DFT-r2SCAN predicts that RhRuMoSi (space group I4/mmm) has an atomic volume of 13.4 Å³ per atom.
DFT-PBEsol gives MnCo2Sn (space group Fm-3m) an atomic volume of 12.8 Å³ per atom. Experimentally, MnCo2Sn (Fm-3m) has a volume of 13.57 Å³/atom (diffraction).
DFT (LDA) predicts that 2H-WSe$_2$ (at 1.5 GPa) has an atomic volume of 18.9 Å³ per atom. In the lab, WSe2 (P63/mmc) at ambient pressure shows a volume of 20.15 Å³/atom (diffraction).
DFT-r2SCAN gives Sr2ZnO3 (space group Imm2) an atomic volume of 15.0 Å³ per atom.
DFT (LDA) predicts that SnTl$_2$ZnAs$_4$ (space group I-42m) has an atomic volume of 26.8 Å³ per atom.
DFT-HSE06 gives CrCoO$_3$ (space group R-3) an atomic volume of 9.0 Å³ per atom.
MACE-MPA-0 (machine-learned potential) gives Ti$_4$W$_3$Ta$_2$ (space group P-3m1) an atomic volume of 16.6 Å³ per atom.
r2SCAN+SOC gives ZnAgAu$_2$ (space group P4/mmm) (at 6 GPa) an atomic volume of 15.7 Å³ per atom.
BEEF-vdW predicts that Hf$_2$SiN (space group P6$_3$/mmc) has an atomic volume of 14.9 Å³ per atom.
DFT-r2SCAN predicts that NiGe (space group Pmmn) has an atomic volume of 12.9 Å³ per atom. When NiGe (Pnma) is measured, the volume is 13.40 Å³/atom (diffraction).
MS1 gives ordered Hg$_{0.75}$Mg$_{0.25}$S (space group P-43m) an atomic volume of 25.3 Å³ per atom.
DFT-r2SCAN predicts that Rh$_5$Ta$_3$ (space group Cmmm) has an atomic volume of 15.2 Å³ per atom.